DFT results

| formula | symmetry | case | functional | remark | result | experimental value |
|---|---|---|---|---|---|---|
| cubic Cu3 Mn1 Te4 | P-43m, No. 215 | - | r²SCAN | - | density 6.31 g/cm³; energy above competing phases 18 meV/atom; cohesive energy 3.19 eV/atom; states at Fermi level 0.52 per eV per atom | - |
| K2PdI6 | Fm-3m | - | r2SCAN+rVV10 | - | volume 37.4 Å³ per atom | - |
| ScNi2 | Fd-3m | - | r²SCAN | - | shear modulus 67 GPa; Young's modulus 177 GPa | - |
| monoclinic Co2 F3 | C2/c, No. 15 | - | r2SCAN+U | the magnetic order is undecided | net magnetic moment 0.00 μB per atom | - |
| rhombohedral lithium hexafluorobismuthate | R-3, No. 148 | - | r²SCAN | - | volume 13.2 Å³ per atom | volume = 13.55 Å³/atom (diffraction) |
| orthorhombic Co1 Cs1 O2 | Fmmm, No. 69 | - | r2SCAN+U | - | net magnetic moment 0.00 μB per atom | - |
| NaLu(IO3)4 | P1 | - | GGA-PBE | - | net magnetic moment 0.00 μB per atom | - |
| rhombohedral As1 O7 V1 Zr1 | R3, No. 146 | - | r²SCAN | - | density 3.00 g/cm³; energy above competing phases 3 meV/atom; cohesive energy 5.78 eV/atom | - |
| orthorhombic Cr1 O6 Ru1 Sr2 | Cmc2_1, No. 36 | - | r²SCAN | - | density 5.72 g/cm³; energy above competing phases 25 meV/atom; cohesive energy 5.44 eV/atom | - |
| tetragonal caesium tetrafluoroborate | P4/nmm, No. 129 | - | HSE | - | computed band gap 9.73 eV | - |
| LaTh2O4N | Cm | - | HSE | - | computed least direct gap 3.29 eV | - |
| HoOs2B2 | Fddd | - | GGA-PBE | - | density 12.89 g/cm³; states at Fermi level 0.31 per eV per atom | - |
| orthorhombic ordered Cs0.2Li0.8Cl | Pmmn, No. 59 | - | GGA-PBE | - | density 2.43 g/cm³; cohesive energy 3.31 eV/atom | - |
| monoclinic copper(II) pyrovanadate | C2/m, No. 12 | - | GGA-PBEsol | - | formation energy -1.69 eV per atom | - |
| rhombohedral magnesium ferrite | R3m, No. 160 | double counting: following, kelvin: 600 | PBEsol+DMFT at 600 K | - | magnetic ions' share of the states at the poorer edge of the gap by DMFT, taken as 0 if there is no gap or a wide band sets it 40 % | - |
| orthorhombic Al1 Li1 Si2 Sr2 | Pnma, No. 62 | - | HSE | - | computed band gap 0.00 eV | - |
| triclinic As1 O6 Rb2 V1 | P-1, No. 2 | - | r²SCAN | - | density 3.27 g/cm³; cohesive energy 4.70 eV/atom | - |
| hexagonal Ba2 Cr1 O6 Ru1 | P6_3mc, No. 186 | transition: Curie | r2SCAN+U fit to orders, mean field | - | mean-field Curie temperature by the fit to orders 986 K | - |
| orthorhombic Au1 K2 Na1 O2 | Ibam, No. 72 | - | r²SCAN | - | volume 18.2 Å³ per atom | - |
| rhombohedral CGT | R-3, No. 148 | - | r2SCAN+rVV10 | - | formation energy -0.30 eV per atom | - |
| tetragonal Br4 Cu1 Ga1 | I-4, No. 82 | - | r2SCAN+rVV10 | - | volume 27.9 Å³ per atom | - |
| CrSCl | Pmmn | start: r²SCAN | G₀W₀@r2SCAN | - | band gap by G0W0 from r2SCAN 1.91 eV; least direct gap within one spin by G0W0 from r2SCAN 2.00 eV; splitting of the conduction edge between the spins by G0W0 from r2SCAN 0.92 eV; splitting of the valence edge between the spins by G0W0 from r2SCAN 0.56 eV | - |
| NaAgCl2 | R-3m | - | r²SCAN | - | density 3.86 g/cm³; energy above competing phases 9 meV/atom; cohesive energy 3.00 eV/atom | - |
| trigonal Al1 Co2 Si2 | P-3m1, No. 164 | - | r²SCAN | - | formation energy -0.47 eV per atom | - |